Computed values

AlPtCoTi (space group Pmmm, No. 47) by DFT-PBE → a-axis lattice constant 3.380 Å, cell length b 4.013 Å, c 4.148 Å, volumetric mass density 9.707 g/cm³, mean nearest-neighbour distance 2.623 Å
Li3Sb (space group Fm-3m) by PET-OMAD-S (machine-learned potential) → modulus of rigidity (Hill average) 22.62 GPa, Young's modulus E in the Hill approximation 55.14 GPa, elastic stiffness constant C$_{11}$ 43.27 GPa, elastic stiffness constant C$_{12}$ 27.42 GPa, elastic stiffness constant C$_{44}$ 44.10 GPa
ordered In$_{0.5}$Ga$_{0.5}$Se$_{0.5}$Te$_{0.5}$ (space group Ima2, No. 46), +0.75% (001) biaxial strain by DFT-PBE → longest Te bond length in the first coordination shell 2.682 Å, out-of-plane strain normal to (001) -0.636 %
zinc-blende AlP (space group F-43m) by RPBE → average volume per atom 21.2 A^3/atom
rock salt ScSe by LDA+SOC → average volume per atom 19.0 A^3/atom [measured: volume 20.09 Å³/atom (diffraction)]
InTe (space group P6$_3$/mmc, No. 194) by PBE+D3(BJ) → modulus of rigidity (Hill average) 13.56 GPa, Young's modulus E in the Hill approximation 34.22 GPa, elastic stiffness constant C$_{11}$ 52.12 GPa, elastic stiffness constant C$_{12}$ 16.87 GPa, elastic stiffness constant C$_{13}$ 11.01 GPa
LuKS$_2$ (space group R-3m, No. 166), at 2 GPa by DFT (LDA) → hole effective mass (harmonic mean over directions) 0.438 m_0
In$_4$YN$_5$ (space group I4/m, No. 87) by RPBE → computed smallest direct gap 0.839 eV
CuScSTe (space group Pmm2, No. 25), under uniaxial strain of -3% in the [001] direction, other dimensions fixed by DFT (LDA) → computed band gap 0.00 eV
ZnCdMgSe$_3$ (space group P3m1, No. 156), with the lattice vectors of MgCdZnS$_3$ by PBE+D3 → computed band gap 0.00 eV
Ni$_2$Li$_8$Ge$_3$ (space group R-3c, No. 167) by DFT-PBE → max. atomic spin moment m$_s$ 0.000 μ_B
AuI (space group P4$_2$/ncm, No. 138), +1.5% (001) biaxial strain by PBE+D3(BJ) (remark: without LO-TO splitting) → highest Γ-point phonon frequency 199 cm^-1
Pt$_5$Pd (space group P-6m2, No. 187) by AM05 → average DOS within approximately ±0.2 eV of the Fermi level 1.828 states/eV per atom
Ge$_3$N$_4$ (space group I-43d, No. 220) by DFT-PBEsol → average volume per atom 11.3 A^3/atom
Sn$_3$ZrS$_8$ (space group R-3m, No. 166), under uniaxial strain of +1.2% in the [0001] direction by PET-OMat-S (machine-learned potential) → average volume per atom 24.5 A^3/atom
VTi (space group I4$_1$/amd, No. 141) by DFT-PBEsol → computed band gap 0.00 eV